compound, space group, system, theory, remark, result, measured
ilmenite cadmium metastannate, "R-3, rhombohedral", -, DFT-PBE, doubtful: it includes the strain energy of another functional's geometry, energy of formation -1.31 eV per atom, -
trigonal GaAlNP, "P3m1, trigonal", "(11-20) slab, 5.3 Å film", DFT-PBEsol, -, electron affinity 4.42 eV, -
CdHg2ZnTe4, I-4, "neutral Cd-on-Zn antisite, 32-atom cell, from the pure elements", PET-MAD-S 1.6 (machine-learned potential), -, defect formation energy 0.08 eV, -
In5GaSe4S2, Cm, -, HSE06@PBE, -, theoretical smallest direct gap 1.185 eV, -
3R-tantalum disulfide, "R3m, rhombohedral", "two-dimensional crystal, 3 layers", PBE+D3(BJ), -, density of states within about 0.2 eV of the Fermi level 0.736 states/eV per atom, -
trigonal V2N3, "P-3m1, trigonal", "(10-10) slab, 4.8 Å film", DFT-PBEsol, -, density of states within about 0.2 eV of the Fermi level 0.366 states/eV per atom, -
monoclinic ordered In0.2Ga0.4Al0.4P, "Pm, monoclinic", -, MACE-MPA-0+D3(BJ) (machine-learned potential), -, energy of formation -0.41 eV per atom, -
SrPbHf2Si6O18, P312, -, SevenNet-0 (machine-learned potential), -, transverse speed of sound in a polycrystal 3.152 km/s; elastic Debye temperature 434.5 K, -
In2GaPAs2, Cm, "(010) surface, 4.2 Å film", DFT-PBEsol, -, mean distance to the nearest neighbour 2.416 Å; distance between the film's outermost nuclei 2.762 Å; shortest distance between two atoms 2.326 Å, -
hexagonal indium monosulfide, "P6_3/mmc, hexagonal", "two-dimensional crystal, 1 layer", DFT (r2SCAN), -, ionization potential 6.70 eV, -
HfVTe4, P2/m, "sheet, 2 layers", DFT (LDA), -, net moment 0.21 μB per atom, -
ε-cobalt monosilicide, -, "Mn_Co center, 1 in 16", DFT-PBEsol, "doubtful: the moment doesn't fit the electron count, so bands are partly filled on this k-mesh", net spin moment of the cell 1.482 μB; largest spin moment on one atom 0.520 μB, -
trigonal Ga4N3P, "P3m1, trigonal", "Mg_Ga center (site 2 of 4), 1 in 16", DFT (r2SCAN), -, density of states within about 0.4 eV of the Fermi level 0.048 states/eV per atom, -
orthorhombic hafnium silicate, "Fmmm, orthorhombic", -, DFT (r2SCAN), -, lattice constant a 5.548 Å; lattice constant b 13.48 Å; lattice constant c 14.99 Å; density 3.207 g/cm³; mean distance to the nearest neighbour 1.716 Å; mean distance from Hf to its 4 nearest neighbours 1.921 Å, "HfSiO4 (tetragonal, I41/amd): density = 7 g/cm³ (298 K)"
monoclinic ordered Sn0.5GeSi1.5N4, "Pm, monoclinic", "Sb_Ge center (site 1 of 2), 1 in 4", DFT-PBEsol, -, lattice constant a 7.972 Å; lattice constant b 3.080 Å; lattice constant c 8.042 Å; mean distance from the doped site to its 4 nearest neighbours 2.062 Å; change in volume per atom 3.408 %, -
monoclinic BaPbSn2F8, "C2/m, monoclinic", -, rev-vdW-DF2, -, volume 19.0 Å³ per atom, -
HfTaC2, P4/mmm, -, DFT-PBEsol, -, lowest optical phonon at the zone centre (negative if imaginary) 162.7 cm⁻¹, -
alpha-cesium antimony chloride, "P321, trigonal", "Vac_Sb^{×} center, 28-atom cell, from the pure elements", DFT-PBE, -, defect formation energy 4.56 eV, -
monoclinic HfTaTe4, "P2/m, monoclinic", "two-dimensional crystal, 2 layers", PBE+D3(BJ), -, mean distance to the nearest neighbour 2.813 Å; height between the outermost atoms 10.26 Å; mean spacing of the layers 6.591 Å, -
tetragonal CuSnO2, "P4mm, tetragonal", "two-dimensional crystal, 1 layer", DFT-PBEsol, doubtful, density of states within about 0.2 eV of the Fermi level 0.298 states/eV per atom, -
AuCuSnBi, P3m1, "(11-20) surface, 8.7 Å film", DFT-PBEsol, -, density of states within about 0.2 eV of the Fermi level 0.439 states/eV per atom, -
triclinic Ga6As3PSb2, "P1, triclinic", -, PBEsol+D3, -, volume 24.1 Å³ per atom, -
wurtzite cadmium sulfide, "P6_3mc, hexagonal", "(10-10) slab, 14.5 Å film", PBE0@PBE, -, theoretical smallest direct gap 2.937 eV, bulk CdS (P63mc): band gap = 2.4 eV (bulk)
tetragonal ordered HfGe0.5Si0.5O4, "I-4, tetragonal", "Nb_Hf center (site 2 of 2), 1 in 4", revPBE, -, net spin moment of the cell 1 μB; largest spin moment on one atom 0.753 μB, -
tetragonal Ta2Ga3, "P4/m, tetragonal", "(100) slab, 16.0 Å film", DFT-PBE, -, density of states within about 0.2 eV of the Fermi level 0.506 states/eV per atom, -
CdCl2-type cobalt chloride, -, "two-dimensional crystal, 1 layer", rev-vdW-DF2, -, ionization potential 6.38 eV, -
monoclinic HfSnSe4, "C2/m, monoclinic", -, PBE+D3(BJ), -, energy of formation -0.80 eV per atom, -
MoSSe, Cm, "sheet, 2 layers", PBE+D3(BJ), -, theoretical band gap 1.03 eV, "MoSSe (P3m1): band gap = 1.96 eV (film, 1 layer, 13 K, scanning tunnelling spectroscopy)"
triclinic Sn3MgO4, "P-1, triclinic", -, LDA+U, -, volume 16.4 Å³ per atom, -
beta-bismuth monoiodide, "C2/m, monoclinic", "Br_I center (site 1 of 2), 1 in 12", PBE+D3(BJ), doubtful, substitution energy -0.20 eV, -
trigonal ScAl2Ga3As6, "P31m, trigonal", "Ti_Al center, 1 in 6", DFT (r2SCAN), doubtful: it includes the strain energy of another functional's geometry, substitution energy 0.83 eV, -
tetragonal niobium phosphide, "I4_1md, tetragonal", "Vac_Nb^{×} center, 36-atom cell, P-rich", DFT (r2SCAN), doubtful, defect formation energy 2.48 eV, -